Ni2AgSb (Fm-3m), at the lattice parameters of Ni2CuSb by PBEsol -> calculated VBM–CBM gap 0.00 eV
V2CO (R3m) by PBEsol -> electronic density of states near the Fermi level (within about 0.2 eV) 0.683 states/eV per atom, Fermi-surface average of v_F 3.180 10⁵ m/s, Hill shear modulus 115.8 GPa, VRH Young's modulus 298.5 GPa, elastic stiffness coefficient c11 419.7 GPa, elastic stiffness coefficient c12 54.96 GPa
tetradymite-type Hf2PTe2 by HSE06+D3(BJ) -> electronic density of states near the Fermi level (within about 0.2 eV) 0.279 states/eV per atom
hexagonal GeO2 by HSE06 -> calculated VBM–CBM gap 5.35 eV [lab value: band gap 6.6 eV (hexagonal, quartz type)]
YC6 (R-3m) by r2SCAN -> ρ 3.732 g/cm3, mean NN distance 1.613 angstrom, length of lattice vector a 4.329 angstrom, lattice constant c 13.24 angstrom, mean bond length between the Y site and its 12 nearest neighbours 2.637 angstrom
YPb2 (Cmcm), (100) in-plane biaxial strain of +1.5%, no out-of-plane cell relaxation by r2SCAN -> mean NN distance 3.219 angstrom, minimum first-shell distance around Y 3.259 angstrom, distance from Y to its farthest first-shell neighbor 4.032 angstrom
CsKMg2As2 (P4mm) by PBEsol -> atomic volume 28.7 Å³ per atom
MgFe2SiP (I4mm) by r2SCAN+rVV10 -> electronic density of states near the Fermi level (within about 0.2 eV) 0.712 states/eV per atom
SiC (Imm2) by GFN1-xTB (tight binding) (remark: without LO-TO splitting) -> highest Γ-point phonon frequency 830 cm⁻¹ [lab value: SiC (3-layer polytype, F-43m): highest zone-centre phonon 795 cm⁻¹ (Raman)]
ScAl5N6 (P-4m2), (110) biaxial strain, ε = +0.8% by r2SCAN -> length of lattice vector a 3.141 angstrom, lattice constant c 13.52 angstrom, ρ 3.286 g/cm3, mean NN distance 1.920 angstrom, minimum first-shell distance around Al 1.905 angstrom, distance from Al to its farthest first-shell neighbor 1.909 angstrom
WAs2 (C2/m), (010) biaxial strain, ε = -1.2% by PET-OMat-S (machine-learned potential) -> atomic volume 17.1 Å³ per atom
SnHfO3 (P2_1/m) by PBEsol -> electron effective mass m* 1.23 m_0